{"formula": "ScInO3", "sg": "R32", "xc": "SevenNet-0 (machine-learned potential)", "elastic stiffness constant C44 [GPa]": 61.28, "ν (Hill average)": 0.334, "longitudinal sound velocity vl (polycrystalline) [km s⁻¹]": 6.620, "vt (polycrystal) [km s⁻¹]": 3.309, "elastic Debye temperature θD [K]": 474.1}
{"formula": "Nb3Al5", "sg": "Pmmm", "xc": "LDA", "density of states within about 0.2 eV of the Fermi energy [states/eV per atom]": 0.557}
{"formula": "ordered WGe0.5Si0.5O4", "sg": "Cmm2", "xc": "MACE-MPA-0 (machine-learned potential)", "mean atomic volume [Å³ per atom]": 10.5}
{"formula": "YScInN3", "sg": "I4mm", "case": "(110) in-plane biaxial strain of +4.5%, no out-of-plane cell relaxation", "xc": "GGA-PBE", "effective mass of electrons [m₀]": 0.13}
{"formula": "Ti2MoN3", "sg": "I4/mmm", "xc": "PET-MAD-S 1.6 (machine-learned potential)", "mean atomic volume [Å³ per atom]": 9.7}
{"formula": "zinc metastannate", "sg": "R32", "xc": "GGA-PBEsol", "a [Å]": 5.278, "unit cell dimension c [Å]": 14.22, "ρ_calc [g/cc]": 6.740, "⟨dNN⟩ [Å]": 2.033}
{"formula": "TiZrGe", "sg": "Cmcm", "case": "+2.4% biaxial strain in the (001) plane", "xc": "GGA-PBEsol", "longest Ti–X distance (X = first-shell neighbor) [Å]": 3.419, "strain perpendicular to the (001) plane [%]": -1.600}
{"formula": "cubic PbTiO3", "sg": "Pm-3m", "case": "started as Pmmm", "xc": "GGA-PBEsol", "mean atomic volume [Å³ per atom]": 12.0, "experiment": "PbTiO3 (P4mm): volume 12.68 Å³/atom (298 K, diffraction)"}